DFT results

Task: estimate the r2SCAN+rVV10 result for KReO4 in Cmcm.
Answer: magnetic moment per atom 0.0 Bohr magnetons per atom

Task: estimate the r2SCAN meta-GGA result for EuAs2O4 in Aea2 (remark: the magnetic order is undecided).
Answer: site magnetic moment (max.) 6.63 μ_B, magnetization 0.00 T, Fermi-level spin polarization magnitude 0.0 % and magnetic energy difference ΔE = E_other − E_FM (lowest-energy other order) -1 meV per magnetic atom

Q: What does r2SCAN meta-GGA give for LuS2 in P21/c?
A: The E_f is -1.9 eV per atom.

Q: What does r2SCAN+rVV10 give for MgH5AsO6 in P1?
A: The mean atomic volume is 7 A^3/atom.

Task: estimate the r2SCAN+rVV10 result for Fe2OI4 in C2/m.
Answer: mass density 4.29 g/cm³, formation energy with respect to competing phases 74 meV atom⁻¹ and cohesion energy 3.20 eV per atom

Task: estimate the r2SCAN+U result for Li4CoFe3O8 in C2.
Answer: E_f -1.8 eV per atom

Q: What does r2SCAN meta-GGA give for FeGaF6 in P21/c?
A: The theoretical E_g^dir is 2.94 eV.

Q: What does r2SCAN meta-GGA give for BaThO3 in R-3c?
A: The mean atomic volume is 18 A^3/atom.
Measurements on BaThO3 (Pm-3m) find a volume of 17.98 Å³/atom (diffraction).

Task: estimate the a study of an altermagnet's splitting in HSE06 (with r2SCAN+U+rVV10's k-mesh correction) result for Mn2SnBr6 in Pnnm.
Answer: mean altermagnetic spin-splitting energy calculated with the HSE06 hybrid functional 0.042 eV

Q: What does DFT (PBE) give for Ca6YPt3 in P63mc?
A: The E_f is -0.7 eV per atom.

Task: estimate the r2SCAN meta-GGA result for KAl2PS6 in I422.
Answer: bulk modulus B 14 GPa

Task: estimate the r2SCAN meta-GGA result for Sc2Mg2Ru in I4/mmm.
Answer: magnetic moment per atom 0.0 Bohr magnetons per atom

Task: estimate the DFT (PBE) result for TmNi2B2 in C2/c (no spin).
Answer: mean atomic volume 12 A^3/atom

Task: estimate the r2SCAN+rVV10 result for CsCaCl3 in P63/mmc.
Answer: mean atomic volume 32 A^3/atom

Q: What does r2SCAN+rVV10 give for Cs3SbO3 in P63?
A: The mass density is 4.79 g/cm³, the formation energy with respect to competing phases is 95 meV atom⁻¹ and the cohesion energy is 3.57 eV per atom.

Task: estimate the r2SCAN meta-GGA result for La10Bi5I2 in Cm.
Answer: magnetic moment per atom 0.0 Bohr magnetons per atom

Task: estimate the r2SCAN meta-GGA result for VSi2 in Fddd.
Answer: E_f -0.4 eV per atom
When VSi2 (P6222) is measured, the formation enthalpy is -125.52 kJ/mol (298 K).

Q: What does DFT (PBEsol) give for Mg5PbBi2 in P-3m1 (compare: mixture)?
A: The DFT energy gap at the PBEsol level is 0.00 eV.

Q: What does r2SCAN meta-GGA give for CaNi2P2 in I4/mmm?
A: The mass density is 5.17 g/cm³, the formation energy with respect to competing phases is -43 meV atom⁻¹, the cohesion energy is 4.56 eV per atom and the electronic density of states at the Fermi level N(E_F) is 0.41 per eV per atom.

Q: What does r2SCAN meta-GGA give for LiBC2N4 in Pc?
A: The E_f is -0.2 eV per atom.

Task: estimate the r2SCAN+rVV10 result for Na3PbCl6 in P21/c.
Answer: mean atomic volume 25 A^3/atom

Q: What does DFT (PBE) give for AgSrF4 in I4/mcm?
A: The mean atomic volume is 16 A^3/atom.

Task: estimate the HSE06 hybrid DFT result for Cd13Sb10 in P-1.
Answer: theoretical E_g^dir 0.56 eV

Task: estimate the r2SCAN+rVV10 result for RbTbSe2 in R-3m.
Answer: E_f -2.0 eV per atom

Q: What does r2SCAN meta-GGA give for LiRhSe2 in P3m1?
A: The mass density is 5.62 g/cm³, the formation energy with respect to competing phases is 72 meV atom⁻¹ and the cohesion energy is 3.81 eV per atom.

Q: What does r2SCAN meta-GGA give for Sr2HgGe in Fm-3m?
A: The theoretical E_g^dir is 0.37 eV.

Q: What does r2SCAN meta-GGA give for AgAuTe2Se2 in P2/c?
A: The mean atomic volume is 27 A^3/atom.

Task: estimate the HSE06 hybrid DFT result for Li3BaAgS3 in Pmm2.
Answer: E_f -1.4 eV per atom

Q: What does r2SCAN meta-GGA give for zinc blende CrTe?
A: The mean atomic volume is 30 A^3/atom.
Experiment gives CrTe (P63/mmc) a volume of 21.31 Å³/atom (diffraction).

Q: What does r2SCAN+rVV10 give for NbVI6 in P-31m (remark: the magnetic order is undecided)?
A: The magnetic moment per atom is 0.0 Bohr magnetons per atom.

Task: estimate the r2SCAN meta-GGA result for HfCoH3 in Cmcm.
Answer: magnetic moment per atom 0.0 Bohr magnetons per atom

Task: estimate the HSE06 hybrid DFT result for Li2LuYO4 in Pmc21.
Answer: magnetic moment per atom 0.0 Bohr magnetons per atom